{"compound": "KCu₄S₃", "space_group": "P4/mmm, #123", "method": "PBEsol", "density of states within about 0.2 eV of the Fermi level [states/eV per atom]": 0.428}
{"compound": "MgGeN₂ (magnesium germanium nitride)", "space_group": "P3m1, #156", "system": "biaxially strained by +1% in the (0001) plane", "method": "PBEsol", "energy relative to the unstrained cell [meV/atom]": 2.193, "mean in-plane stress, positive in tension [GPa]": 3.026}
{"compound": "TiN (titanium mononitride)", "system": "at the lattice parameters of ScN", "observed": "unstrained TiN (Fm-3m): Poisson's ratio 0.25, longitudinal speed of sound 9.4 km/s (Brillouin scattering), transverse speed of sound 5.72 km/s (Brillouin scattering); unstrained TiN (cubic, Fm-3m): C44 163 GPa; unstrained TiN (rock-salt (B1), Fm-3m): Debye temperature 636 K", "method": "PBEsol", "elastic constant C44 [GPa]": 138.5, "Poisson's ratio (Hill average)": 0.153, "longitudinal speed of sound in a polycrystal [km/s]": 7.750, "transverse speed of sound in a polycrystal [km/s]": 4.959, "elastic Debye temperature [K]": 726.5}
{"compound": "MgTm2Fe2", "space_group": "P4/mbm", "method": "PBE", "lattice constant a [Å]": 7.153, "lattice constant c [Å]": 3.961}
{"compound": "Sc₂O₂S (scandium oxysulphide)", "space_group": "P6₃/mmc, #194", "system": "under uniaxial strain of +1.5% in the [11̄00] direction", "method": "rSCAN", "calculated smallest direct gap [eV]": 3.083}
{"compound": "NaNbSe₂", "space_group": "P6₃/mmc, #194", "observed": "volume 20.10 Å³/atom (diffraction)", "method": "r2SCAN", "volume [Å³ per atom]": 20.5}
{"compound": "In₃Ga₂P₄As", "space_group": "R3m, #160", "system": "at a pressure of 4 GPa", "method": "PBEsol", "change in volume [%]": -5.012}
{"compound": "Li₆CdO₄", "space_group": "P4₂/nmc, #137", "system": "at the lattice parameters of Li₆ZnO₄", "method": "LDA (VWN)", "calculated smallest direct gap [eV]": 3.065}
{"compound": "wurtzite GaN", "space_group": "P63mc", "system": "-1% uniaxial strain along [0001]", "observed": "unstrained GaN (P63mc): volume 11.52 Å³/atom (diffraction)", "method": "PBEsol", "volume [Å³ per atom]": 11.3}
{"compound": "ZnMn2Se4", "space_group": "Fd-3m", "method": "PW91", "density of states within about 0.4 eV of the Fermi level [states/eV per atom]": 0.415, "spin polarisation near the Fermi level [%]": 60.33, "largest spin moment on one atom [μB]": 3.758}
{"compound": "HfZrN₂", "space_group": "R3̄m, #166", "system": "biaxially strained by -1.5% in the (0001) plane", "method": "PW91", "calculated band gap [eV]": 0.00}
{"compound": "HfZr₅N₆", "space_group": "P6̄m2, #187", "method": "PET-OMat-S (machine-learned potential)", "formation energy [eV per atom]": -1.77}